DFT results

Sc$_{2}$Bi$_{2}$SrO$_{7}$ [R32] was studied in r2SCAN meta-GGA, where its computed band-gap energy equals 3.96 eV.

NaCl-type strontium monoxide ((110) in-plane biaxial strain of +2.4%) was studied in GGA-PBEsol, where its computed band-gap energy equals 3.08 eV. In experiments on unstrained SrO (Fm-3m), the band gap is 5.8 eV.

Within BEEF-vdW, ordered In$_{0.2}$Ga$_{0.8}$P$_{0.2}$Sb$_{0.8}$ [I-4] is found to have a computed band-gap energy of 0.00 eV.

Al$_{8}$NiTi$_{2}$ [P4/mmm] was studied in r2SCAN meta-GGA, where its computed band-gap energy equals 0.00 eV.

PtSrO$_{3}$ [Imma] was studied in r2SCAN meta-GGA, where its computed band-gap energy equals 0.41 eV.

Within rSCAN, ZnPdAgMg [F-43m] (same cell size and shape as MgRhPdZn) is found to have a computed band-gap energy of 0.00 eV.

IrLiAs$_{2}$O$_{6}$ [R3] was studied in r2SCAN+rVV10, where its computed band-gap energy equals 1.45 eV.

AlCuV [I4mm] (same cell size and shape as TaCuAl) was studied in HSE03+SOC, where its computed band-gap energy equals 0.00 eV.

SnGeSe4 [C2/m] was studied in DFT-LDA (remark: doubtful: the gap is so narrow that the bands may be crossed or inverted), where its computed band-gap energy equals 0.05 eV.

Within LAK, InGa$_{3}$AsBi$_{3}$ [Amm2] (same cell size and shape as InAl$_{3}$AsBi$_{3}$) is found to have a computed band-gap energy of 0.00 eV.

Within DFT-LDA, In$_{2}$CuAgSe$_{4}$ [I-4] (under 4 GPa pressure) is found to have a computed band-gap energy of 0.00 eV. Experimentally, In2CuAgSe4 (alloy, I-42d) has a band gap of 1.09 eV (film, 300 K, optical transmission).

ordered SrZn$_{2}$Al$_{0.5}$In$_{0.5}$Si [C2] was studied in HSE12, where its computed band-gap energy equals 0.00 eV.

Zr$_{3}$Te$_{5}$Se [R3] (same cell size and shape as Pt$_{3}$Te$_{5}$Se) was studied in DFT-LDA, where its computed band-gap energy equals 0.00 eV.

Within HSE06 hybrid DFT, BaSr3O4 [Pm-3m] (at 2 GPa) is found to have a computed band-gap energy of 3.82 eV.

Within DD-r2SCANH, BaB$_{2}$PbO$_{6}$ [R-3] ((10-10) in-plane biaxial strain of +3%) is found to have a computed band-gap energy of 4.53 eV.

Within DD-RSH-CAM, AlInTe$_{3}$ [C2/m] is found to have a computed band-gap energy of 0.81 eV.

Within HSE06 hybrid DFT, dimanganese boride (Mn$_{2}$B) [I4/mcm] (+2% (100) biaxial strain, out-of-plane dimension fixed) is found to have a computed band-gap energy of 0.00 eV. Experiment gives unstrained Mn2B (phase not stated) a band gap of 0 eV (a metal, no gap).

CuPtS$_{2}$ [Pmna] was studied in r2SCAN meta-GGA, where its computed band-gap energy equals 0.00 eV.

Mo$_{4}$W$_{3}$Ta [Pmmm] (same cell size and shape as TaV$_{3}$Mo$_{4}$) was studied in HISS, where its computed band-gap energy equals 0.00 eV.

Within HSE06 hybrid DFT, Sc$_{2}$GeSe$_{4}$ [C2/m] is found to have a computed band-gap energy of 0.93 eV.

Within DD-r2SCANH, wurtzite zinc monoxide [P6$_{3}$mc] is found to have a computed band-gap energy of 3.32 eV. When it is measured, the band gap is 3.2 eV (wurtzite).

Within r2SCAN meta-GGA, HfLiCsF$_{6}$ [P312] is found to have a computed band-gap energy of 7.92 eV.

Within r2SCAN+rVV10, gallium monoselenide (GaSe) [C2/m] is found to have a computed band-gap energy of 1.69 eV. Experiment gives GaSe (layered) a band gap of 2.05 eV.

Ni$_{2}$HfSc [Cmmm] was studied in HSE06 hybrid DFT, where its computed band-gap energy equals 0.00 eV.